| Crystal | Symmetry | Case | experimental value | Method | Remark | Result |
|---|---|---|---|---|---|---|
| MgCu2-type BaPd$_2$ | - | under biaxial strain of +0.8% in the (001) plane | - | PBE+rVV10L | doubtful | near-Fermi-level density of states (DOS, window half-width ≈ 0.2 eV) 0.227 states/eV per atom |
| HfWO5 | C2 | - | - | DFT-r2SCAN | doubtful | directionally averaged hole effective mass (harmonic mean) 3.187 m_e |
| HfZrMo2Si2 | Pmc21 | +0.8% biaxial strain in the (001) plane | - | DFT-r2SCAN | - | a-axis length 3.533 Å; lattice parameter b 8.262 Å; unit cell dimension c 6.910 Å; calculated density 8.526 g/cc; average nearest-neighbor distance 2.597 Å; shortest Mo nearest-neighbour distance 2.524 Å |
| MoFeCo$_2$P$_2$ | P$\bar{6}$2m | under uniaxial strain of +1% in the [0001] direction | - | DFT-PBE | - | a-axis length 5.753 Å; unit cell dimension c 7.292 Å; calculated density 7.905 g/cc; average nearest-neighbor distance 2.242 Å; shortest P nearest-neighbour distance 2.173 Å; largest P–ligand distance in the first coordination shell 2.596 Å |
| Mo$_2$Co | Fm$\bar{3}$m | - | - | EAM (force field) | - | mean atomic volume 17.1 Å3/atom |
| WMoTe$_4$ | P$\bar{6}$m2 | - | - | DFT-PBE | - | electron band mass 0.46 m_e |
| SnZnSeTe | Pm | - | - | PET-OMat-S (machine-learned potential) | - | wavenumber of the lowest-lying optical phonon at the Brillouin zone centre (negative if imaginary) 37.10 cm^-1 |
| Fe$_3$Co$_2$Ni | P$\bar{3}$m1 | - | - | DFT-PBE | - | formation enthalpy -0.01 eV atom⁻¹ |
| In$_3$Te$_2$S | P$\bar{3}$m1 | under biaxial strain of +0.75% in the (0001) plane | - | DFT-PBE | - | mean atomic volume 28.6 Å3/atom |
| SnO$_2$ (tin dioxide) | P6$_3$/mmc | - | SnO2 (P42/mnm): volume = 11.92 Å³/atom (diffraction) | DFT-PBE | - | mean atomic volume 29.5 Å3/atom |
| PbHgF$_3$ | R3c | - | - | DFT-r2SCAN | - | near-Fermi-level density of states (DOS, window half-width ≈ 0.2 eV) 0.554 states/eV per atom |
| SnPtS4 | P2/m | - | - | PBE+D3(BJ) | without LO-TO splitting | highest Γ-point phonon frequency 332 cm^-1 |
| KLi$_2$AuO$_2$ | Ama2 | - | - | MACE-MPA-0 (machine-learned potential) | - | bulk modulus B 27 GPa |
| Pb$_3$ZrHf$_2$O$_9$ | Cmmm | - | - | SevenNet-0 (machine-learned potential) | - | formation enthalpy -2.53 eV atom⁻¹ |
| rock-salt CaO | Fm-3m | at 4 GPa | CaO (NaCl type, Fm-3m) at ambient pressure: smallest direct gap = 6.88 eV (single crystal, 2 K, direct gap at X point) | HSE06@PBE | - | computed minimum direct energy gap 6.016 eV |
| AgAuS | Cmcm | - | - | DFT-PBEsol | - | mean atomic volume 20.0 Å3/atom |
| Ta$_2$Ru$_3$Al$_3$ | Pmmm | - | - | PET-OMat-S (machine-learned potential) | - | wavenumber of the lowest-lying optical phonon at the Brillouin zone centre (negative if imaginary) 29.01 cm^-1 |
| InAl3As4 | Amm2 | -1% biaxial strain in the (010) plane | - | PBE0@PBE | - | computed band gap E$_g$ 2.51 eV |
| Y$_2$SeTe$_2$ | P$\bar{6}$m2 | - | - | DFT-r2SCAN | - | electron band mass 0.91 m_e |
| ZrTiS$_3$Se | P3m1 | - | - | r2SCAN+rVV10 | doubtful: the gap is so narrow that the bands may be inverted | electron band mass 0.69 m_e |
| GaAl$_3$B$_2$P$_6$ | Cm | under biaxial strain of -3% in the (100) plane | - | DFT-PBE | - | a-axis length 13.91 Å; lattice parameter b 3.505 Å; unit cell dimension c 8.502 Å; calculated density 2.957 g/cc; average nearest-neighbor distance 2.129 Å; shortest P nearest-neighbour distance 1.970 Å |
| Mo2Ir | Fm-3m | - | - | DFT-PBE | doubtful: it includes the strain energy of another functional's geometry | formation enthalpy 0.57 eV atom⁻¹ |
| stishovite (silica) | - | under uniaxial strain of -2.4% in the [110] direction | unstrained SiO2 (amorphous, silica glass): static permittivity = 3.8 (298 K) | DFT-PBEsol | - | ε(0) 10.2 |
| HfTi$_2$NbSi$_8$ | Pm | - | - | DFT-PBEsol | - | mean atomic volume 14.7 Å3/atom |